First-principles data

Calculations on the (11-20) surface of ScGaO3 (space group R3c) (5.2 Å film) with r2SCAN yield a calculated minimum direct band gap of 3.517 eV.

With PBEsol+D3(BJ), we obtain for substitutional N on the O site in MgZnO2 (space group #166) (under -3% of biaxial strain in the (0001) plane ({111} on the underlying cubic axes), 1 in 14) a cell spin magnetic moment of 1 Bohr magnetons and a maximum spin magnetic moment on a single atom of 0.424 Bohr magnetons.

Calculations on the (010) surface of CoCuGaAs (space group Pmn21) (11.5 Å film) with PBE yield a work function Φ of 4.4 eV.

With r2SCAN+rVV10, we obtain for an ultrathin sheet of PbSnS2 (space group #38) (5 layers) a cleavage energy of 0.7 J/m2.

With PBE, we obtain for Nb substituting for Ta in TaRu2Al (space group P4/mmm) (1 in 8) a cell length a of 3.117 Å, a lattice parameter c of 6.096 Å, a doped-site bond distance d_avg, averaged over the 8 nearest neighbours of 2.699 Å and a change in average atomic volume of -0.001 %.

Calculations on neutral interstitial B in α-elemental boron (48-atom cell, from the pure elements) with WC (remark: doubtful: it includes the strain energy of another functional's geometry) yield a formation energy E_f of 4.5 eV.

Calculations on MnZnSe2 (space group #164) with PBEsol yield a bulk elastic modulus of 70 GPa. Experimentally, Zn0.5Mn0.5Se (alloy) has a bulk modulus of 55 GPa (ultrasonic).

Calculations on a sheet of NbSe2 (space group R-3m) (4 layers) with r2SCAN+rVV10 yield a work function Φ of 5.1 eV. In experiments on NbSe2 (P63/mmc), the work function is 5.9 eV.